DFT results

Within r²SCAN+U, rubidium sodium manganese fluoride (Rb2NaMnF6) (I4/mmm) is found to have a shear modulus μ of 26.6 GPa and a Young's modulus of 67 GPa. Sr3B4O6F6 (C2) was studied in HSE, where its total magnetic moment per atom equals 0.0 μB/atom. Within r²SCAN+rVV10, Mn2TaAs2F3 (C2) is found to have a largest atom-resolved magnetic moment of 3.80 μB, a Js of 0.00 T and a FM stabilisation energy against the most favourable competing order of -82 meV per magnetic atom. Within r²SCAN, LiSc2Cl6 (C2/c) is found to have a largest atom-resolved magnetic moment of 0.31 μB, a Js of 0.00 T and a FM stabilisation energy against the most favourable competing order of -1.8 meV per magnetic atom. Within r²SCAN+U, Fe8Si3O16 (Cm) is found to have a total magnetic moment per atom of 0.3 μB/atom. Within HSE, Ag5F3 (R32) is found to have a total magnetic moment per atom of 0.0 μB/atom. Within r²SCAN+rVV10, barium bromoiodide (BaIBr) (Pnma) is found to have a total magnetic moment per atom of 0.0 μB/atom. Within r²SCAN+U, SrMnTc2O6 (Pc) is found to have an enthalpy of formation of -2.1 eV per atom. rubidium hexachlorostannate (Rb2SnCl6) (Fm-3m) was studied in r²SCAN+rVV10, where its average volume per atom equals 28 Å³ per atom. As measured, Rb2SnCl6 (Fm-3m) has a volume of 28.94 Å³/atom (diffraction). Within DD-RSH-CAM, Si2O3(SO4) (P41212) is found to have a calculated band gap of 11.2 eV. Within r²SCAN, NbW (Fd-3m) is found to have an enthalpy of formation of -0.1 eV per atom. Within r²SCAN+rVV10, copper hydroxyfluoride (Cu(OH)F) (Pc) is found to have a density of 4.63 g cm⁻³ and a cohesive energy of 3.86 eV per atom. strontium manganese rhenium oxide (Sr10Mn7Re8O44) (P-3) was studied in r²SCAN+U (remark: the magnetic order is undecided), where its total magnetic moment per atom equals 0.1 μB/atom. Within the learned potential PET-MAD, at its own relaxed structure and not DFT's, titanium technetium silicide (TiTc4Si3) (I4/mmm) is found to have a MLFF-relaxed volume of 13.15 Å³ per atom, a MLIP formation energy of the MLIP-relaxed structure of -0.532 eV per atom and an energy above the convex hull after relaxation with a machine-learned potential alone of 93 meV/atom. cesium gallium fluoride (Cs2GaF5) (P4/mmm) was studied in HSE, where its calculated band gap equals 7.6 eV. rhombohedral graphite (carbon) was studied in r²SCAN+D3, where its average volume per atom equals 9 Å³ per atom. Experiment gives it a volume of 8.74 Å³/atom (diffraction). Within r²SCAN+U+rVV10, dwornikite (NiSO4·H2O) is found to have an average volume per atom of 9 Å³ per atom. Experimentally, it has a volume of 9.53 Å³/atom (diffraction). Within r²SCAN, sodium nickel oxide (Na3NiO3) (C2/m) is found to have an enthalpy of formation of -1.4 eV per atom. CaC4O4 (I41/amd) was studied in r²SCAN, where its incompressibility equals 68 GPa. Within r²SCANh, Ca2RuO3Br (Cmcm) is found to have a r²SCANh bandgap Eg of 1.75 eV and a difference between the direct and fundamental band gaps (r2SCANh) of 0.00 eV. BaCuThPS2 (Cmcm) was studied in HSE, where its calculated minimum direct band gap equals 1.31 eV and its density equals 5.89 g cm⁻³. Within r²SCAN, K2IrH7 (Imm2) is found to have an enthalpy of formation of -0.4 eV per atom. Hf2(CN2)N2 (Immm) was studied in r²SCAN+rVV10, where its total magnetic moment per atom equals 0.0 μB/atom. rubidium nickel chloride (Rb2NiCl6) (P63mc) was studied in r²SCAN, where its r2SCAN-calculated ε_inf equals 4.48. SrAlTaO5 (C2/c) was studied in the Bethe-Salpeter equation (on r²SCAN's bands), where its Eb^BSE (lowest singlet exciton) equals 1.267 eV, its energy of the first bright exciton relative to the lowest singlet exciton equals 360 meV, its total oscillator strength of the lowest bright exciton equals 0.70 per nm³, its f_osc (first bright exciton, optimal polarization) equals 2.1 per nm³ and its E(S1) − E(T1) equals 231.3 meV. sodium bisulfate (NaHSO4) (Cc) was studied in evGW0, where its calculated band gap equals 10.4 eV. Within r²SCAN, ordered Mg2Cd0.5Zn0.5N2 (I212121) is found to have an enthalpy of formation of -0.6 eV per atom. Within r²SCAN, lutetium zinc silicide (LuZnSi) (P63/mmc) is found to have a shear modulus μ of 65 GPa and a Young's modulus of 159 GPa. zinc tin nitride (ZnSnN2) (Pmc21) was studied in r²SCAN, where its total magnetic moment per atom equals 0.0 μB/atom. the Na-Hg-Ga compound Na4Hg3Ga (R-3m) was studied in r²SCAN, where its enthalpy of formation equals -0.2 eV per atom. cubic Rb2GeF6 (Fm-3m) was studied in PBE0, where its calculated band gap equals 9.4 eV. BaPd(CN)4 (P4/mmm) was studied in r²SCAN, where its average volume per atom equals 22 Å³ per atom.